Computed values

With r2SCAN meta-GGA, we obtain for Tl2BiAsSnS6 (space group No. 143) a hole eff. mass (directional harmonic avg.) of 1.095 m_e.

With DFT-LDA, we obtain for TiSiS4 (space group No. 115) (remark: without LO-TO splitting) a highest Γ-point phonon frequency of 625 cm⁻¹.

With LAK, we obtain for ScAlO3 (space group R3c) (remark: doubtful) an electron effective mass of 3.01 m_e.

Measurements on unstrained ZnO (P63mc) find a band gap of 3.2 eV (300 K). With GGA-PBEsol, we obtain for zincite (zinc monoxide) (under uniaxial strain of +3% in the [0001] direction, other dimensions fixed) a calculated E_g of 0.61 eV.

Calculations on CdTeMoO6 (space group P-421m) with PBE+D3(BJ) (remark: without LO-TO splitting) yield a highest Γ-point phonon frequency of 939 cm⁻¹.

Calculations on CdPb5Te6 (space group No. 12) with GGA-PBE yield a volume of 34.3 A^3/atom.

Calculations on MgSn3O4 (space group Pmm2) (at 4.5 GPa) with PBEsol+D3 (remark: doubtful: the gap is so narrow that the bands may be crossed or inverted) yield a calculated lowest direct band-gap energy E_dir of 1.530 eV.

With r2SCAN meta-GGA, we obtain for Ti2NBr (space group No. 187) (remark: doubtful: it includes the strain energy of another functional's geometry) a ΔH_f of -1.00 eV per atom.

Calculations on HgCdSSe (space group No. 160) with Stillinger-Weber (force field) yield a lowest zone-centre optic mode frequency (negative when imaginary) of 64.78 cm⁻¹.

With GGA-PBE, we obtain for NbV2TiO8 (space group No. 65) a density of electronic states g(E) within roughly 0.4 eV on either side of the Fermi level of 0.447 states/eV per atom, a degree of spin polarisation around E_F of 91.29 % and a maximum local spin moment of 1.352 Bohr magnetons.

In the lab, unstrained Fe2O3 (R-3c) shows a volume of 10.06 Å³/atom (diffraction). Calculations on diiron trioxide (space group No. 167) (-3% axial strain in the [0001] direction) with GGA-PBE yield a volume of 8.7 A^3/atom.

When MgTiO3 (R-3) is measured, the highest zone-centre phonon is 714 cm⁻¹ (powder, 293 K, Raman spectroscopy). Calculations on MgTiO3 (space group P4mm) with rev-vdW-DF2 (remark: without LO-TO splitting) yield a highest Γ-point phonon frequency of 805 cm⁻¹.

With GGA-PBEsol, we obtain for Sn6CuAu5 (space group No. 164) (+0.8% (0001) biaxial strain) a density of electronic states g(E) within roughly 0.4 eV on either side of the Fermi level of 0.338 states/eV per atom, a total energy per atom referenced to zero strain of 1.478 meV/atom and an average in-plane stress (tensile positive) of 1.303 GPa.

With DFT-LDA, we obtain for ScCrGa2 (space group P4/mmm) (remark: not the ground state) a density of electronic states g(E) within roughly 0.2 eV on either side of the Fermi level of 0.762 states/eV per atom, a mean magnitude of the group velocity on the Fermi surface of 2.884 10⁵ m/s, a degree of spin polarisation around E_F of 12.08 % and a maximum local spin moment of 2.321 Bohr magnetons.

With BLYP, we obtain for Si7C3 (space group No. 160) (+1.5% biaxial strain parallel to (0001), zero out-of-plane strain) a density of electronic states g(E) within roughly 0.2 eV on either side of the Fermi level of 0.127 states/eV per atom and an average in-plane stress (tensile positive) of 2.912 GPa.

With PET-OMat-S (machine-learned potential), we obtain for cadmium diarsenide (space group No. 33) (remark: without LO-TO splitting) a highest Γ-point phonon frequency of 247 cm⁻¹.

With LAK, we obtain for NbTa5N6 (space group No. 174) a calculated E_g of 0.00 eV.

In the lab, unstrained Cu2ZnSnSe4 (I-42m) shows a volume of 22.93 Å³/atom (diffraction). Calculations on kesterite copper zinc tin selenide (space group No. 82) (-0.75% axial strain in the [001] direction) with PET-OMAD-S (machine-learned potential) yield a volume of 22.6 A^3/atom.

Calculations on AlYN2 (space group No. 156) with GGA-PBE yield a hole eff. mass (directional harmonic avg.) of 1.923 m_e.

With PET-MAD-S 1.6 (machine-learned potential), we obtain for Al2Ga3ScN6 (space group No. 156) a Voigt–Reuss–Hill shear modulus of 84.55 GPa, a Young's modulus E in the Hill approximation of 220.1 GPa, an elastic constant C11 of 332.2 GPa, an elastic constant C12 of 121.8 GPa, an elastic constant C13 of 103.2 GPa and an elastic constant C33 of 342.7 GPa.

Calculations on CSi3 (space group No. 156) (-2.4% axial strain in the [0001] direction) with GGA-PBE (remark: doubtful) yield a total energy per atom referenced to zero strain of 7.179 meV/atom.

Calculations on TaWCo (space group P3m1) (on the lattice of TaWMo) with GGA-PBEsol yield a density of electronic states g(E) within roughly 0.2 eV on either side of the Fermi level of 1.553 states/eV per atom, a mean magnitude of the group velocity on the Fermi surface of 1.966 10⁵ m/s, a degree of spin polarisation around E_F of 10.70 % and a maximum local spin moment of 0.847 Bohr magnetons.

Experimentally, BaO (Fm-3m) has a highest zone-centre phonon of 146 cm⁻¹ (infrared TO mode). With PBE+D3(BJ), we obtain for baria (space group No. 129) (remark: without LO-TO splitting) a highest Γ-point phonon frequency of 298 cm⁻¹.

With DFT-LDA, we obtain for CuMg3O4 (space group No. 221) a density of electronic states g(E) within roughly 0.4 eV on either side of the Fermi level of 0.167 states/eV per atom.

With r2SCAN meta-GGA, we obtain for NbTiCN (space group No. 8) (+1.5% biaxial strain parallel to (001), zero out-of-plane strain) an average nearest-neighbor distance ⟨d_NN⟩ of 2.173 Å, a shortest center-to-vertex distance in the Ti coordination polyhedron of 2.129 Å and a maximum first-shell bond length around titanium of 2.244 Å.

With GGA-PBEsol, we obtain for Al6PAs5 (space group No. 6) an electron effective mass of 0.30 m_e.

With GGA-PBE, we obtain for lead(II) titanate (space group No. 221) (at the lattice parameters of PbZrO3) (remark: doubtful) a hole eff. mass (directional harmonic avg.) of 1.793 m_e.

In the lab, HgTe (zincblende, F-43m) shows a bulk modulus of 43 GPa. Calculations on wurtzite mercury(II) telluride with WC yield a B_0 of 42 GPa.

Calculations on α-caesium antimony chloride (space group No. 150) (at p = 6 GPa) with LAK yield an electron effective mass of 0.40 m_e.

As measured, unstrained EuTe (Fm-3m) has a = 6.598 Å (298.15 K) and a density of 6.48 g/cm³. With GGA-PBEsol, we obtain for europium monotelluride (space group No. 225) (-1% axial strain in the [111] direction) a lattice parameter a of 6.366 Å, a mass density of 7.199 g cm⁻³, an average nearest-neighbor distance ⟨d_NN⟩ of 3.183 Å, a shortest center-to-vertex distance in the Eu coordination polyhedron of 3.183 Å, a maximum first-shell bond length around europium of 3.183 Å and a mean lateral strain ε_lat of 0.329 %.

As measured, SnAu (P63/mmc) has a volume of 22.35 Å³/atom (diffraction). With GGA-PBE, we obtain for delta-SnAu a volume of 24.1 A^3/atom.

With HSE06@PBE, we obtain for an ultrathin sheet of BiSbTe3 an ionization potential (IP) of 5.43 eV.